Simulation summary

Calculations on the (110) surface plane of lithium thiogallate (LiGaS2) (space group No. 122) (thickness t = 8.0 Å) with HSE06@PBE yield a theoretical electronic band gap of 3.85 eV. Experimentally, bulk LiGaS2 (orthorhombic Pna21) has a band gap of 4.15 eV (single crystal, optical absorption).
Calculations on the (100) surface of alpha-KHF2 (space group I4/mcm) (8.4 Å film) with PBE0@PBE yield a theoretical electronic band gap of 9.67 eV.
Calculations on Zn6Cd3Mg3Se11S (space group No. 157) with PBE yield a theoretical electronic band gap of 1.01 eV.
Calculations on the (100) surface plane of rutile-type silica (thickness t = 4.2 Å) with HSE06@PBE yield a theoretical electronic band gap of 6.49 eV. As measured, bulk SiO2 (P42/mnm) has an optical gap of 8.75 eV (single crystal, 290 K, optical absorption threshold).